Calculated properties

According to SevenNet-0 (machine-learned potential), Th2NSbO [P3m1] has an incompressibility of 106 GPa.

At the DFT (r2SCAN) level, SrCa2Au3 [P4/mmm] (on the lattice of SrCa2Zn3) shows a mean nearest-neighbour (NN) spacing of 3.191 angstrom and an average distance from the Au site to the atoms in its nearest-neighbour shell of 3.414 angstrom.

According to DFT-PBEsol, Be3CdZn2Se6 [P3m1] has a static dielectric constant of 9.

According to TPSS, Mg2AgAlSe4 [I-42m] (+2.4% biaxial strain in the (001) plane) has a mean atomic volume of 26 Å3/atom.

According to HSE06+D3(BJ), FeAs2O [Pmc21] (-1.2% uniaxial strain along [100]) has a net magnetic moment μ of 0.0 μB per atom.

Measurements on Ag2GeS3 (Cmc21) find a smallest direct gap of 2.13 eV (powder, UV-vis diffuse reflectance). At the evGW0@r²SCAN level, Ag2GeS3 [Cmc21] shows a theoretical minimum direct band gap of 1.655 eV.

At the hybrid DFT (HSE06) level, V4NiPd [Cmmm] (-3% biaxial strain in the (001) plane) (remark: without LO-TO splitting) shows a maximum zone-center phonon frequency (no LO-TO splitting) of 340 cm-1.

At the AM05 level, YCu2GeP [I4mm] shows an enthalpy of formation of -0.6 eV atom⁻¹.

At the HISS level, Sc4BiSb3Te4 [I4mm] shows a theoretical Eg of 0.0 eV.

At the hybrid DFT (HSE06) level, KLuO2 [P63/mmc] shows an elastic-constant Debye temperature TD of 383.9 K.

At the HISS level, CrGe4 [Im-3m] shows a theoretical Eg of 0.0 eV.

At the PET-MAD-S 1.6+D3(BJ) (machine-learned potential) level, SbS2 [C2/m] (+1% biaxial strain in the (001) plane) (remark: without LO-TO splitting) shows a maximum zone-center phonon frequency (no LO-TO splitting) of 490 cm-1.

At the MACE-MPA-0 (machine-learned potential) level, ZrGaAl2 [I4/mmm] (at 20 GPa) shows a lowest zone-centre optic mode frequency (negative when imaginary) of 125.0 cm-1.

At the TM level, BaNiBiO6 [P312] (on the lattice of BaPtBiO6) shows a theoretical Eg of 0.0 eV.

At the DFT-PBEsol level, Pd2PtSn4 [C2/m] shows an incompressibility of 115 GPa.

According to r²SCAN+D3(BJ), Bi3AsSe3Te3 [R3m] has a conduction-band effective mass of 0.13 mₑ.

According to r²SCAN+SOC, CaCu2Sn2 [C2/m] has an electronic density of states near the Fermi level (within about 0.2 eV) of 0.341 states/eV per atom.

Measurements on B (amorphous) find a smallest direct gap of 1.38 eV (film, from spectral dependence of imaginary permittivity, optical constants). According to hybrid DFT (HSE06), alpha-B [R-3m] (+1.5% uniaxial strain along [11-20]) has a theoretical minimum direct band gap of 2.639 eV.

In the lab, SiTe2 (phase not stated) shows a density of 4.39 g/cm³. At the DFT (r2SCAN) level, SiTe2 [I-42d] shows a ρ of 4.534 g/cm^3, a mean nearest-neighbour (NN) spacing of 2.529 angstrom, a length of lattice vector a of 6.473 angstrom, a lattice parameter c of 9.904 angstrom and a mean distance between the tellurium site and the 2 closest atoms of 2.529 angstrom.

At the EAM (force field) level, AuNi2 [I4/mmm] shows a mean atomic volume of 13 Å3/atom.

Experiment gives unstrained SiO2 (quartz, P3121) a band gap of 9.0 eV (approximate). According to DFT (r2SCAN), α-cristobalite SiO2 [P41212] (+2% biaxial strain in the (110) plane) has a theoretical Eg of 6.3 eV.

According to DFT-PBEsol, MgHg5S3Se3 [P3m1] has a lowest zone-centre optic mode frequency (negative when imaginary) of 16.62 cm-1.

At the N12 level, B2NP [P3m1] (+2% biaxial strain in the (10-10) plane) shows a mean atomic volume of 9 Å3/atom.

At the r²SCAN+SOC level, LaCuGa [Imm2] shows an enthalpy of formation of -0.5 eV atom⁻¹.